| crystal | symmetry | lab value | theory | result |
|---|---|---|---|---|
| CmHPo | P$\bar{6}$m2 | - | r2SCAN | magnitude of the Cm spin magnetic moment with spin-orbit coupling 6.27 Bohr magnetons |
| BaAg2TeSe4 | I222 | - | r²SCAN+rVV10 | average Bader volume of Ag 22.7 Å^3; average Bader volume of Ba 27.7 Å^3; average Bader volume of Te 26.1 Å^3; average Bader volume of Se 31.9 Å^3 |
| HfIrCu | Cmcm | - | r2SCAN | N(E$_F$) 0.58 per eV per atom |
| MgCu$_2$Al | Fm$\bar{3}$m | - | r2SCAN | wavelength of the dip in R(λ) 740 nm; reflectance at the local minimum of the reflection spectrum 38 % |
| Y2TaPt9 | P4/mmm | - | r2SCAN | bulk modulus K 210 GPa |
| NaPu2Cl8 | P-1 | - | r²SCAN+U | magnetic moment per atom 0.82 μB/atom |
| Mg$_2$Zn$_{11}$ | Pm$\bar{3}$ | volume 16.04 Å³/atom (diffraction) | r2SCAN | atomic volume 15.2 Å³/atom |
| EuPd$_3$B | Pm$\bar{3}$m | - | r2SCAN | intraband plasma frequency 2.98 eV; r.m.s. Fermi speed 2.32 ×10⁵ m/s; ρλ 14.9 ×10⁻¹⁶ Ω m² |